Formula  Space group  System  expt.  Theory  Remark  Result
rhombohedral Ga5Al2As6Sb  R3m  neutral native Sb interstitial, 42 atoms/cell  -  HISS  doubtful  net spin magnetic moment per cell 0.000 μB; maximum atom-resolved spin moment 0.067 μB
orthorhombic Y4Au3Al  Pmm2  -  -  r²SCAN+SOC  -  N(E) within ~0.4 eV of E_F 0.730 states/eV per atom
Ta2NbC3  P-3m1  (10-10) surface, 8.2 Å film  -  DFT (PBEsol)  -  E_surf 3.66 J/m^2
tetragonal Sn2Ge5Si5  P-4m2  substitutional Ga on the Sn site, on 1 of 4 sublattice sites  -  SCAN  doubtful: it includes the strain energy of another functional's geometry  substitution energy E_sub -0.14 eV
monoclinic Ti2W (010) surface  P2_1/m  4.5 Å thick layer  -  DFT (r2SCAN)  -  work function φ 4.39 eV
monoclinic Ga2BP3 (010) surface  Cm  16.3 Å thick layer  -  DFT (r2SCAN)  -  electron affinity χ 4.90 eV
orthorhombic IrGaGe2 (001) surface  Cmcm  11.7 Å thick layer  -  OFR2  -  work function φ 4.43 eV
monoclinic ScIn3S6 (010) surface  P2_1/m  5.7 Å thick layer  -  DFT (PBEsol)  -  E_surf 0.49 J/m^2
PbSeO4  P21/c  (001) surface, 10.5 Å film  bulk PbSeO4 (P21/c): band gap = 4.3 eV (powder, diffuse reflectance)  hybrid DFT (HSE06)  -  calculated bandgap energy 5.12 eV
monoclinic Ba3Au2Ge4 (110) surface  C2/m  8.3 Å thick layer  -  DFT (r2SCAN)  -  work function φ 3.03 eV
Pb2STe  R3m  -  -  hybrid DFT (HSE06)  -  calculated E_g (direct) 1.934 eV
monoclinic FeCo4Ni3  Pm  -  -  DFT (r2SCAN)  -  mean atomic volume 10.8 Å3/atom
CaLaCo4As4  P4/mmm  -  -  PET-OMat-S (machine-learned potential)  -  second-order elastic constant C44 48.45 GPa; polycrystalline Poisson's ratio ν (Hill average) 0.286; v_L (polycrystal) 4.537 km s⁻¹; polycrystalline transverse sound velocity 2.486 km s⁻¹; Debye temperature from elastic constants 320.8 K
orthorhombic Y3CuO (100) surface  Cmcm  3.6 Å thick layer  -  DFT (r2SCAN)  -  E_surf 0.99 J/m^2
orthorhombic TiVO4 (010) surface  Pmc2_1  8.7 Å thick layer  -  hybrid DFT (HSE06)  -  maximum atom-resolved spin moment 0.783 μB
Pd12AgSn3  P4/mmm  Sb substituting for Sn (site 1 of 2), 1 in 6  -  DFT (r2SCAN)  -  N(E) within ~0.4 eV of E_F 0.627 states/eV per atom